DFT results

We ran AM05 on TiO in Pm-3m and found that its mean density of states in a window of roughly ±0.2 eV centred on EF is 0.832 states/eV per atom, its Voigt–Reuss–Hill shear modulus is 58.16 GPa, its Young's modulus (Voigt–Reuss–Hill average) is 160.6 GPa, its stiffness matrix element C11 is 321.8 GPa, its stiffness matrix element C12 is 175.3 GPa and its stiffness matrix element C44 is 49.83 GPa.
We ran HSE on a sheet of ScCl3 and found that its calculated minimum vertical band gap is 5.543 eV.
We ran optB88-vdW on intermetallic Tc2Al in I4/mmm, #139 (-2.25% uniaxial strain parallel to [001]) and found that its mean density of states in a window of roughly ±0.2 eV centred on EF is 0.575 states/eV per atom, its average vF is 4.331 10⁵ m/s, its energy relative to the unstrained structure is 3.489 meV per atom and its uniaxial stress (+ tensile, − compressive) is -3.389 GPa.
When Ga5AlAs5Sb in P3m1, #156 is calculated with HSE03, the calculated minimum vertical band gap is 0.303 eV.
We ran GGA-PBEsol on GeYSbS4 in I-4m2 and found that its unit cell dimension a is 5.418 angstrom, its lattice parameter c is 10.71 angstrom, its ρ_calc is 4.347 g/cm^3, its ⟨dNN⟩ is 2.679 angstrom, its min. Ge–1NN distance is 2.646 angstrom and its longest Ge bond length in the first coordination shell is 2.709 angstrom.
When Ga2Al3P5 in I-4m2 (at 4.5 GPa) is calculated with GGA-PBE, the static k value is 10.9.
When WZrS2Te2 in P-6m2, #187 is calculated with optB88-vdW, the mean density of states in a window of roughly ±0.2 eV centred on EF is 0.602 states/eV per atom, the Voigt–Reuss–Hill shear modulus is 9.19 GPa, the Young's modulus (Voigt–Reuss–Hill average) is 25.71 GPa, the stiffness matrix element C11 is 79.11 GPa, the stiffness matrix element C12 is 72.38 GPa and the stiffness matrix element C13 is 15.24 GPa.
When SbTaCl8 in Cmmm, #65 is calculated with HSE06@PBE, the calculated minimum vertical band gap is 2.187 eV.
We ran GGA-PBEsol on Pb5Se2Te3 in C2/m (-0.5% biaxial strain in the (001) plane) (remark: doubtful) and found that its harmonic average of the effective mass of holes over crystal directions is 0.102 m0.
When HfWO4 (hafnium tungsten oxide) in Cmmm, #65 (-1% uniaxial strain parallel to [001]) is calculated with r²SCAN, the mean density of states in a window of roughly ±0.2 eV centred on EF is 0.687 states/eV per atom, the energy relative to the unstrained structure is 0.506 meV per atom and the uniaxial stress (+ tensile, − compressive) is -1.825 GPa.
We ran GGA-PBEsol on Cr4GaAlC2 in P-6m2 (+1% biaxial strain in the (0001) plane) and found that its mean density of states in a window of roughly ±0.2 eV centred on EF is 0.878 states/eV per atom.
We ran PBE+U on YFeGeO5 in P1 and found that its average volume per atom is 12.9 Å3/atom.
We ran GGA-PBE on Al4PAs3 in Amm2, #38 ((001)-plane biaxial strain: -2.4%) and found that its average volume per atom is 22.2 Å3/atom.
When ZrAl3 (D023 tetragonal (tI16), I4/mmm) is measured, the formation enthalpy is -0.5348 eV/atom (298 K, solution calorimetry in liquid Al). We ran SevenNet-l3i5 (machine-learned potential) on D022 zirconium trialuminide in I4/mmm, #139 and found that its ΔHf is -0.49 eV per atom.
When Sr2ZrNbO6 (strontium zirconium niobium oxide) in P4/mmm, #123 is calculated with PET-OMat-S (machine-learned potential), the B0 is 160 GPa.
We ran GGA-PBEsol on MgCd2SnS4 (magnesium cadmium tin sulfide) in P3m1, #156 and found that its effective mass of electrons is 0.75 m0.
We ran PBE+D3(BJ) on Mo4S3Se4Te in Pm, #6 and found that its unit cell dimension a is 5.627 angstrom, its b-axis length is 3.255 angstrom, its lattice parameter c is 12.62 angstrom, its ρ_calc is 6.632 g/cm^3, its ⟨dNN⟩ is 2.469 angstrom and its angle β between the conventional lattice vectors a and c is 90.64 deg.
We ran CHGNet 0.3.0 (machine-learned potential) on LaCuMo2O6 in P4/mmm (remark: without LO-TO splitting) and found that its highest phonon wavenumber at q = 0 (without LO–TO splitting) is 467 cm⁻¹.
We ran GGA-PBEsol on YAu2Tl in Fm-3m (at 1.5 GPa) and found that its average volume per atom is 20.7 Å3/atom.
As measured, Pd2Si (P-62m) has a band gap of 0 eV (a metal, no gap). We ran SCAN on palladium silicide (Pd2Si) in P63/mmc, #194 and found that its calculated band gap is 0.00 eV.
When Pt3TeSe5 in P31m, #157 is calculated with rev-vdW-DF2, the lowest Γ-point phonon frequency excluding acoustic modes (imaginary reported as negative) is 86.02 cm⁻¹.
When tetradymite-type Sb2SeTe2 ((0001)-plane biaxial strain: +0.8%) is calculated with PET-OMat-S+D3(BJ) (machine-learned potential), the energy relative to the unstrained structure is 0.568 meV per atom and the average of the two in-plane principal stresses (tension taken as positive) is 0.379 GPa.
When Ta3W2Cr3N4 (tantalum tungsten chromium nitride) in P4mm, #99 ((001)-plane biaxial strain: +1.2%) is calculated with GGA-PBE, the perpendicular strain ε⊥ along the (001) normal is -0.763 %.
We ran GGA-PBEsol on Zr3TiO8 (zirconium titanium oxide) in C222, #21 ((100)-plane biaxial strain: -2.25%) and found that its longest Ti bond length in the first coordination shell is 2.000 angstrom and its perpendicular strain ε⊥ along the (100) normal is 2.801 %.
Measurements on AlSb (F-43m) find an electron mass of 0.3 m_e (mean value). When aluminum antimonide (AlSb) in F-43m, #216 is calculated with r²SCAN, the effective mass of electrons is 0.30 m0.
When intermetallic YBi2 in Cmcm, #63 is calculated with PET-OMat-S (machine-learned potential), the average volume per atom is 30.0 Å3/atom.
When Al2BN3 in P63mc, #186 is calculated with GGA-PBEsol, the average volume per atom is 9.0 Å3/atom.
We ran PBE+U on Eu2Pt2NiC6 (europium platinum nickel carbide) in Cmmm, #65 and found that its average volume per atom is 12.1 Å3/atom.
When WVSe4 in P-6m2 is calculated with PBE+D3(BJ), the average volume per atom is 19.5 Å3/atom.
We ran GGA-PBE on La2BiAlO6 (lanthanum bismuth aluminum oxide) in P4/mmm, #123 and found that its ΔHf is -2.29 eV per atom.
When TaPtS4 (tantalum platinum sulfide) in P2/m, #10 is calculated with PBE+D3(BJ), the average volume per atom is 19.1 Å3/atom.
We ran AM05 on Ti8C5 (titanium carbide) in R-3m, #166 (remark: doubtful: it includes the strain energy of another functional's geometry) and found that its ΔHf is -0.82 eV per atom.